Computed values

Crystal & Space group & Case & Theory & Remark & Result & measured \\
\hline
B2 AlRu & - & - & DFT (LDA) & - & DOS within ~0.2 eV of E_F 0.772 states/eV per atom; average Fermi velocity 5.704 10⁵ m/s & - \\
β-TaRu & - & - & DFT-PBE & - & DOS within ~0.2 eV of E_F 1.556 states/eV per atom; average Fermi velocity 3.011 10⁵ m/s & - \\
AlCuNiRu & P4mm & uniaxial strain ε = -2% along [001] & WC & - & DOS within ~0.2 eV of E_F 0.999 states/eV per atom; average Fermi velocity 2.569 10⁵ m/s; E_strained − E_unstrained 2.118 meV atom⁻¹; σ (uniaxial, tension positive) -2.663 GPa & - \\
GaAlAsBi & R3m & ε_biax = +1% in the (11-20) plane & DFT (LDA) & - & DOS within ~0.2 eV of E_F 0.069 states/eV per atom; E_strained − E_unstrained 1.929 meV atom⁻¹; mean in-plane stress σ_∥ (positive = tensile) 1.102 GPa & - \\
W3Ag & P2/m & +1% biaxial strain in the (001) plane & DFT-r2SCAN & - & DOS within ~0.2 eV of E_F 0.621 states/eV per atom & - \\
PbZnCu2S4 & I-42m & - & DFT-PBEsol & - & DOS within ~0.2 eV of E_F 0.263 states/eV per atom; relative energy E_rel (reference: I-4 structure) 0.92 meV atom⁻¹ & - \\
WTaC2 & C2/m & ε_biax = -1.5% in the (001) plane & DFT (LDA) & - & DOS within ~0.2 eV of E_F 0.347 states/eV per atom; E_strained − E_unstrained 11.33 meV atom⁻¹; mean in-plane stress σ_∥ (positive = tensile) -11.71 GPa & - \\
PbSi3C2Ge2 & P3m1 & at 12 GPa & DFT-r2SCAN & - & DOS within ~0.2 eV of E_F 0.170 states/eV per atom & - \\
ZrTaCN & P3m1 & -1.5% biaxial strain in the (0001) plane & DFT-PBEsol & - & DOS within ~0.2 eV of E_F 0.236 states/eV per atom; average Fermi velocity 5.370 10⁵ m/s & - \\
ReAsF & P-6m2 & P = 1.5 GPa & PBE+D3(BJ) & - & DOS within ~0.2 eV of E_F 0.658 states/eV per atom & - \\
Ti2SiGe & P2/m & +3% biaxial strain in the (001) plane, other dimensions held & DFT-PBE & - & DOS within ~0.2 eV of E_F 0.579 states/eV per atom; E_strained − E_unstrained 24.05 meV atom⁻¹; mean in-plane stress σ_∥ (positive = tensile) 7.569 GPa & - \\
MoZrS4 & P-6m2 & ε_biax = -0.8% in the (0001) plane & DFT (LDA) & doubtful & DOS within ~0.2 eV of E_F 0.180 states/eV per atom & - \\
GeSiCSn & P3m1 & - & DFT-PBEsol & - & DOS within ~0.2 eV of E_F 0.071 states/eV per atom & - \\
V6PN2 & P312 & - & DFT (LDA) & - & DOS within ~0.2 eV of E_F 0.678 states/eV per atom & - \\
InPdLi2 & F-43m & keeping the Li2PdAl lattice & DFT-r2SCAN & - & DOS within ~0.2 eV of E_F 0.318 states/eV per atom; average Fermi velocity 10.10 10⁵ m/s & - \\
CaSr & Pmma & - & DFT (LDA) & - & DOS within ~0.2 eV of E_F 1.260 states/eV per atom; average Fermi velocity 2.236 10⁵ m/s & - \\
MoLi5NAs2 & P4/mmm & - & DFT (LDA) & - & DOS within ~0.2 eV of E_F 0.424 states/eV per atom & - \\
PbAu2PSb & Amm2 & - & DFT-PBE & - & DOS within ~0.2 eV of E_F 0.393 states/eV per atom & - \\
Mo2WGeSi5 & Cm & uniaxial strain ε = -2.4% along [010] & DFT (LDA) & - & DOS within ~0.2 eV of E_F 0.100 states/eV per atom & - \\
RuCrCl6 & R3 & - & DFT-PBE & - & DOS within ~0.2 eV of E_F 0.792 states/eV per atom; electron spin polarization in an energy window around E_F 98.63 %; maximum site-projected spin moment 3.118 μB & - \\
PdPtFeMn & P4mm & - & DFT-PBE & not the ground state & DOS within ~0.2 eV of E_F 1.134 states/eV per atom; average Fermi velocity 2.435 10⁵ m/s; electron spin polarization in an energy window around E_F -74.87 %; maximum site-projected spin moment 3.839 μB & - \\
BaSi & Cmcm & - & DFT-PBEsol & - & DOS within ~0.2 eV of E_F 0.348 states/eV per atom; average Fermi velocity 3.310 10⁵ m/s; direction-averaged Drude plasma frequency 2.056 eV; ⟨ρλ⟩ (orientational average) 48.72 10⁻¹⁶ Ω m² & - \\
tetragonal Fe2As & P4/nmm & +1.5% biaxial strain in the (001) plane & DFT-PBEsol & - & DOS within ~0.2 eV of E_F 0.899 states/eV per atom; electron spin polarization in an energy window around E_F -70.11 %; maximum site-projected spin moment 2.555 μB & unstrained Fe2As (P4/nmm): ordered moment = 1.28 μB (for Fe, neutron diffraction) \\
PtVSSe3 & P3m1 & ε_biax = -4.5% in the (0001) plane & DFT-PBE & - & DOS within ~0.2 eV of E_F 0.433 states/eV per atom; electron spin polarization in an energy window around E_F 42.00 %; maximum site-projected spin moment 1.108 μB & - \\